* Nb2CSb MAX phase: HSE06 electronic density of states near the Fermi level (within about 0.2 eV) 0.421 states/eV per atom
* Cu1 Nb2 (P4/nmm), fixed Nb2Au cell: r²SCAN+SOC electronic density of states near the Fermi level (within about 0.2 eV) 0.787 states/eV per atom
* ordered AuGaPSb0.5As0.5 (P2): HSE06 electronic density of states near the Fermi level (within about 0.2 eV) 0.254 states/eV per atom
* O6 Ru1 Sc1 Sr2 (Fm-3m), fixed Ba2ScRuO6 cell: LDA electronic density of states near the Fermi level (within about 0.2 eV) 0.486 states/eV per atom, degree of spin polarisation around E_F 14.13 %, maximum site-projected spin moment 1.075 μ_B [experiment: unstrained O6 Ru1 Sc1 Sr2 (P21/c): ordered moment 1.97 μB (for Ru, 3 K, neutron powder diffraction)]
* GeSe2 (P42/mnm): SOGGA11 electronic density of states near the Fermi level (within about 0.2 eV) 0.398 states/eV per atom
* Ag2 Al1 Zn3 (R-3m): vdW-DF-cx electronic density of states near the Fermi level (within about 0.2 eV) 0.268 states/eV per atom
* Al3 Cu1 Sc3 Si2 (P-62m): r2SCAN electronic density of states near the Fermi level (within about 0.2 eV) 0.479 states/eV per atom
* Mo1 V3 (Immm): LDA electronic density of states near the Fermi level (within about 0.2 eV) 1.284 states/eV per atom, ⟨v_F⟩ 3.427 10⁵ m/s
* HfZrCu (P4/mmm): LDA (remark: doubtful: the average over energy may be far from the value at the Fermi level itself, and can even change the other way) electronic density of states near the Fermi level (within about 0.2 eV) 0.556 states/eV per atom
* La2N (P4/mmm), on the lattice of La2O: HSE06 electronic density of states near the Fermi level (within about 0.2 eV) 0.557 states/eV per atom, ⟨v_F⟩ 6.037 10⁵ m/s
* Ru4NiPdAl4 (Amm2), -1.5% uniaxial strain along [001], other dimensions held: HSE06 electronic density of states near the Fermi level (within about 0.2 eV) 0.675 states/eV per atom, E_strain 3.010 meV/atom, uniaxial stress σ (positive in tension) -4.926 GPa
* HfZrCuZn (P4mm): LDA electronic density of states near the Fermi level (within about 0.2 eV) 0.976 states/eV per atom, ⟨v_F⟩ 2.346 10⁵ m/s